Computed values

[PBEsol] nickel orthotellurate (R3): lattice constant a = 5.069 Å, lattice parameter c = 13.741 Å [experimental value: a = 5.11, c = 13.74 Å (trigonal (rhombohedral lattice), corundum-related, 300 K, hexagonal setting, X-ray diffraction)]
[LAK] C11b tungsten disilicide: formation energy = -0.20 eV/atom [experimental value: formation enthalpy = -94.1 kJ/mol (298 K)]
[rev-vdW-DF2] cubic perovskite cesium calcium chloride: calculated lowest direct bandgap = 5.56 eV
[revPBE+D3] orthorhombic perovskite lanthanum gallate: atomic volume = 12.0 Å³/atom [experimental value: volume = 11.78 Å³/atom (diffraction)]
[RPA] chromium(II) fluoride (P21/c), geometry: r2SCAN+U (remark: from antiferromagnetic bcc Cr and F₂ molecules): formation energy = -2.60 eV/atom [experimental value: formation enthalpy = -757 kJ/mol (298 K)]
[revPBE] lithium fluoride: c33 = 89.4 GPa, c44 = 56.6 GPa, c66 = 56.6 GPa [experimental value: C44 = 63.64 GPa (NaCl type, single crystal, 298 K, adiabatic)]
[revTPSS] iridium trisilicide (P63mc): atomic volume = 15.1 Å³/atom [experimental value: volume = 13.57 Å³/atom (diffraction)]
[revTPSS] MnP-type cobalt monophosphide: atomic volume = 11.0 Å³/atom [experimental value: volume = 11.66 Å³/atom (diffraction)]
[G0W0 from r²SCAN] Ga4SnSe7 (Pc), on the r2SCAN+rVV10 structure: calculated lowest direct bandgap = 3.07 eV [experimental value: band gap = 2.55 eV (monoclinic, single crystal)]
[RPBE] NaCeP2Se6 (P21/c): total magnetic moment per atom = 0.10 μ_B/atom
[r²SCAN] barium sulfate (Pnma): atomic volume = 14.5 Å³/atom [experimental value: volume = 14.44 Å³/atom (293 K, diffraction)]
[HSE06] A15 Mo3Ga: lattice constant a = 4.915 Å [experimental value: a = 4.94 Å (A15)]
[LAK] sillenite-type Bi12TiO20: bulk modulus B = 57 GPa
[r²SCANh] indium arsenide, structure relaxed with r2SCAN+rVV10: calculated lowest direct bandgap = 0.55 eV [experimental value: band gap = 0.36 eV (cubic, 300 K)]
[BEEF-vdW] CsOs2O6 (Fd-3m): longitudinal sound velocity = 5.68 km/s, transverse acoustic velocity = 3.33 km/s, T_Debye = 443 K [experimental value: Debye temperature = 232 K (β-pyrochlore)]
[PBE0] Ti2InC MAX phase: c33 = 284 GPa, c44 = 99.3 GPa, c66 = 123 GPa
[PBE0] Mn3B4 (Immm): lattice constant a = 2.995 Å, lattice constant b = 3.186 Å, lattice parameter c = 12.888 Å [experimental value: a = 2.96, b = 3.032, c = 12.86 Å (diffraction, on the paper's own axes)]
[r²SCAN] barium nickel tantalate (P-3m1): cohesion energy = 6.54 eV/atom
[B3LYP] CaCuP2O7 (P21/c): calculated energy gap = 4.08 eV
[HSE06+D3] cerium(III) oxide (P-3m1): calculated energy gap = 2.77 eV [experimental value: band gap = 2.4 eV (optical measurement)]
[PBEsol, Reuss's bound, as under hydrostatic pressure] rubidium tetrachlorocuprate (Cmce): bulk modulus B = 15 GPa
[PBE0] AuTeI (P21/c): formation energy = -0.17 eV/atom
[r²SCAN] Ruddlesden-Popper strontium orthotitanate (I4/mmm): formation energy = -3.36 eV/atom [experimental value: formation enthalpy = -2287.4 kJ/mol (298 K)]
[HSE06] Ca3Cr2Si3O12 garnet: calculated lowest direct bandgap = 5.39 eV